We ran r2SCAN+rVV10 on Ru2La2Br in No. 187 (remark: the magnetic order is undecided) and found that its net spin moment is 0.26 μB per atom.

When Hg4O2BrF in P-1 is calculated with r2SCAN+D4, the volume is 19.9 Å³ per atom.

When Cs2LiNiF6 in C2/m is calculated with r2SCAN+U (remark: the magnetic order is undecided), the site magnetic moment (max.) is 0.89 μB, the Js is 0.07 T and the magnetic energy difference ΔE = E_other − EFM (lowest-energy other order) is 0.0 meV per magnetic atom.

When copper hydroxyfluoride (Cu(OH)F) in No. 14 is calculated with DFT (r2SCAN), the theoretical Eg (direct) is 1.51 eV.

We ran DFT (r2SCAN) on YLuKRbO4 in No. 51 and found that its net spin moment is 0.00 μB per atom.

We ran DFT (PBE) on barium ditelluride (BaTe2) in No. 140 and found that its theoretical Eg (direct) is 1.16 eV.

When SrSnS2 in Pc is calculated with vdW-DF-cx, the net spin moment is 0.00 μB per atom.

When IrZnF7 in No. 2 is calculated with DFT (r2SCAN), the mass density is 4.68 g/cc, the formation energy with respect to competing phases is 31 meV/atom and the cohesive energy of the solid is 3.57 eV/atom.

When Ga2Hf in No. 141 is calculated with DFT (PBE), the bulk modulus B0 is 105 GPa.

When NbScSrBaO6 in No. 82 is calculated with hybrid DFT (HSE06), the theoretical band gap Eg is 4.44 eV.

When Laves phase Bi2Cs is calculated with DFT (r2SCAN), the net spin moment is 0.00 μB per atom.

When aluminum arsenite (AlAsO3) in No. 148 is calculated with hybrid DFT (HSE06), the theoretical band gap Eg is 5.11 eV.

When CsYSn2S6 in Cmcm is calculated with DFT (PBE), the theoretical band gap Eg is 1.64 eV.

We ran DFT (r2SCAN) on GdCoIr2B2 in Cmmm and found that its formation energy per atom is -0.64 eV/atom.

When L12 PbPt3 is calculated with DFT (r2SCAN), the net spin moment is 0.00 μB per atom.

We ran DFT (r2SCAN) on potassium sulfide (K2S) in No. 225 and found that its volume is 33.9 Å³ per atom. In experiments on it, the volume is 33.65 Å³/atom (diffraction).